First-principles data

We ran r2SCAN meta-GGA on the (11-20) surface of Ti2PdN (R-3m) (4.4 Å film) and found that its density of states within about 0.2 eV of the Fermi level is 0.741 states/eV per atom. We ran vdW-DF2 on monoclinic Ca4SnGeTe6 (C2/m) (remark: doubtful) and found that its mean electron mass is 0.15 electron masses. We ran DFT-LDA on trigonal Cr2InCl6 (P-31m) and found that its net moment is 0.78 μB per atom. When monoclinic ZnCd4SeSTe3 (Cm) is calculated with HSE06 hybrid DFT, the mean distance from Se to its 4 nearest neighbours is 2.633 Å and the mean distance from S to its 4 nearest neighbours is 2.541 Å. We ran HSE06 hybrid DFT on Se on the Cl site in tetragonal ThNCl (thorium nitride chloride) (P4/nmm) (substituted fraction x = 1/16) and found that its calculated widest gap near the Fermi level is 3.391 eV, its calculated gap between filled and empty levels is 0.000 eV, its net spin moment of the cell is 1 μB and its largest spin moment on one atom is 0.227 μB. In experiments on undoped ThNCl (P4/nmm), the band gap is 3.79 eV (UV-vis diffuse reflectance). We ran r2SCAN meta-GGA on cubic BaCd(110) surface (Pm-3m) (t_film = 11.7 Å) and found that its mean distance to the nearest neighbour is 3.522 Å, its distance between the film's outermost nuclei is 9.143 Å and its shortest distance between two atoms is 3.503 Å. We ran r2SCAN-L on a neutral As antisite on the Cu site in tetragonal PdCuAsO (P4/nmm) (32-atom simulation cell) and found that its density of states within about 0.4 eV of the Fermi level is 0.586 states/eV per atom. We ran PET-OMat-S (machine-learned potential) on cubic Rh3Ni(111) surface (Pm-3m) (t_film = 8.6 Å) and found that its surface energy is 1.87 J/m². When a neutral B interstitial in Sc2HfIr9 (P4/mmm) (24-atom cell, from the pure elements) is calculated with r2SCAN meta-GGA, the defect formation energy is -1.69 eV. We ran r2SCAN meta-GGA on tetragonal LaY3Ag2 (P4/mmm) and found that its energy of formation is -0.21 eV per atom. We ran r2SCAN meta-GGA on neutral interstitial Pb in trigonal Cs2PbF6 (P-3m1) (27 atoms per supercell, pure elements as reference) and found that its defect formation energy is -1.07 eV. We ran HSE06 hybrid DFT on the (010) surface of Mg2SiO4 (Fddd) (4.7 Å film) and found that its ionization potential is 8.40 eV. We ran r2SCAN meta-GGA on rhombohedral NiTeS2(11-20) surface (R-3m) (t_film = 3.4 Å) and found that its work function is 5.54 eV. We ran r2SCAN meta-GGA on trigonal HfZr3Sb2P2 (P3m1) and found that its lattice constant a is 3.833 Å and its lattice constant c is 13.27 Å. When S on the P site in tetragonal In4N2PAs (P-42m) (substituted fraction x = 1/4) is calculated with r2SCAN meta-GGA, the lattice constant a is 5.491 Å, the lattice constant c is 5.530 Å, the mean distance from the doped site to its 4 nearest neighbours is 2.591 Å and the change in volume per atom is 0.217 %. When monoclinic Mg7CuSi4 (Pm) (far configuration) is calculated with DFT (PBEsol) (remark: doubtful), the interaction energy of the pair (negative for attraction) is -0.082 eV.